Simulation summary

MoPt₂ in Immm, -2% equibiaxial strain in (010) by MEAM (force field) -> cell volume per atom 14.7 Å³/atom [observed: unstrained MoPt2 (Immm): volume = 14.77 Å³/atom (diffraction)]